Computed values

MACE-MPA-0 (machine-learned potential) predicts that Ni3ZnAl2 [P4/mmm] has an E$_{form}$ of -0.53 eV/atom.
PBEsol+SOC gives RaB$_{2}$H$_{6}$ [R3m] a computed E$_{gap}$ of 3.59 eV.
CHGNet 0.3.0 (machine-learned potential) gives Gd$_{2}$CN$_{2}$O$_{2}$ [P$\bar{3}$m1] a cell volume per atom of 14.8 A^3/atom.
PBEsol+D3(BJ) gives InGa$_{3}$Al$_{2}$N$_{6}$ [C222] (remark: doubtful: it includes the strain energy of another functional's geometry) an E$_{form}$ of -0.98 eV/atom.
GGA-PBEsol gives BaCd$_{4}$La [F$\bar{4}$3m] a bulk modulus of 46 GPa.
r2SCAN+SOC gives AuZn$_{3}$ [P6$_{3}$/mmc] a DOS near E$_{F}$ (about ±0.2 eV) of 0.212 states/eV per atom.
In experiments on KTaO3 (Pm-3m), the band gap is 3.55 eV (295 K, spectroscopic ellipsometry). HSE predicts that KTaO$_{3}$ [R$\bar{3}$] has a computed E$_{gap}$ of 6.23 eV.
GGA-PBEsol gives ZrAu [P4/nmm] (remark: without LO-TO splitting) an ω$_{max}$(Γ) of 216 cm-1.
DFT-LDA gives MoPtS2Se2 [P-6m2] (remark: doubtful: it includes the strain energy of another functional's geometry) an E$_{form}$ of -0.27 eV/atom.
HSE gives Mg$_{2}$HgZn$_{2}$S$_{5}$ [R3m] (on the lattice of Mg2HgZn2Se5) a mean NN distance of 2.520 angstrom and an average distance from the S site to its 4 nearest neighbors of 2.555 angstrom.
DFT-LDA gives ZrNbN$_{2}$ [Pmmn] a DOS near E$_{F}$ (about ±0.2 eV) of 0.399 states/eV per atom.
In experiments on unstrained Mn2B (phase not stated), the band gap is 0 eV (a metal, no gap). HSE gives Mn$_{2}$B [I4/mcm] (+2% biaxial strain in the (100) plane) a computed E$_{gap}$ of 0.00 eV.
PET-MAD-S 1.6+D3(BJ) (machine-learned potential) predicts that InAlGa₂TeSe₃ [Cm, monoclinic] has a min. optical phonon freq. at Γ (imag. as negative) of 48.84 cm-1.
r²SCAN gives Ag₂ZnTiS₃Te [Cm, #8] a min. optical phonon freq. at Γ (imag. as negative) of 48.20 cm-1.
DFT-LDA predicts that CrB-type ScSi (-3% uniaxial strain along [010]) has a min. optical phonon freq. at Γ (imag. as negative) of 199.3 cm-1.
r²SCAN gives Ti$_{3}$Mo$_{2}$Si$_{2}$C$_{7}$ [R3m] a cell volume per atom of 12.2 A^3/atom.
r²SCAN predicts that Ga$_{4}$AlBN$_{6}$ [R3] has a computed smallest valence-to-conduction band gap at the same k-point of 3.202 eV.
r²SCAN predicts that LiCuS [P6$_{3}$/mmc] has an E$_{form}$ of -0.81 eV/atom.
r²SCAN gives Sc$_{2}$HfAu$_{2}$ [P$\bar{3}$m1] a ρ of 10.00 g/cc, a mean NN distance of 2.825 angstrom, an a-axis lattice constant of 4.605 angstrom, a c-axis length of 5.988 angstrom and an average distance from the Au site to its 11 nearest neighbors of 3.046 angstrom.
HSE gives CoPdNi$_{4}$ [Cmmm] (+0.75% biaxial strain in the (001) plane) (remark: doubtful: the cell isn't fully relaxed) a DOS near E$_{F}$ (about ±0.2 eV) of 0.366 states/eV per atom, a spin polarization near E$_{F}$ of -45.21 %, a maximum local spin moment of 2.361 μB and an average of the two in-plane principal stresses (tension taken as positive) of 2.291 GPa.
SCAN predicts that Ti2PdSb3 [P-4m2] has an E$_{form}$ of -0.46 eV/atom.
optB88-vdW gives MgSc$_{2}$In [Pmmm] a DOS near E$_{F}$ (about ±0.2 eV) of 0.972 states/eV per atom, a directionally averaged bare plasma frequency of 3.375 eV and a product of resistivity and electron mean free path, averaged over directions of 15.68 10⁻¹⁶ Ω m².
rVV10 gives InGa$_{3}$Te$_{3}$S [P3m1] (-2% biaxial strain in the (0001) plane) a min. optical phonon freq. at Γ (imag. as negative) of 17.20 cm-1.
r2SCAN+rVV10 gives MoAlN$_{2}$ [I4$_{1}$/amd] a DOS near E$_{F}$ (about ±0.2 eV) of 0.325 states/eV per atom.
r²SCAN gives ordered Zr$_{1.5}$Hf$_{0.5}$N [Amm2] a DOS near E$_{F}$ (about ±0.2 eV) of 0.425 states/eV per atom, a directionally averaged bare plasma frequency of 3.966 eV and a product of resistivity and electron mean free path, averaged over directions of 15.37 10⁻¹⁶ Ω m².
N12 predicts that CoPt$_{5}$Ni$_{2}$ [I4/mmm] has a net magnetization of 0.55 μB/atom.
HSEsol+SOC gives Cr$_{2}$MoVN$_{4}$ [P3m1] (+2.4% biaxial strain in the (0001) plane, other dimensions held) a DOS near E$_{F}$ (about ±0.2 eV) of 0.345 states/eV per atom, a ΔE vs. the undeformed cell of 26.32 meV/atom and an average of the two in-plane principal stresses (tension taken as positive) of 19.71 GPa.
GGA-PBEsol gives Sr$_{2}$Lu$_{2}$Cu$_{2}$Se$_{3}$S$_{3}$ [Cm] (remark: doubtful) an ε(0) of 15.8.
GGA-PBEsol predicts that MoCu4 [I4/m] (on the lattice of MoNi4) has an intrinsic resistivity at 300 K of 42.4 uOhm cm.
DFT-LDA predicts that Ir2Ag3 [R-3m] (remark: doubtful: it includes the strain energy of another functional's geometry) has an E$_{form}$ of 0.31 eV/atom.
r2SCAN+SOC predicts that MgPb3SnSe5 [R3m] (remark: doubtful: it includes the strain energy of another functional's geometry) has an E$_{form}$ of -0.68 eV/atom.
HSE gives Ba$_{3}$SrPb$_{2}$S$_{8}$ [C2] a polycrystalline shear wave velocity of 1.781 km/s and a Debye temperature derived from elastic moduli of 189.4 K.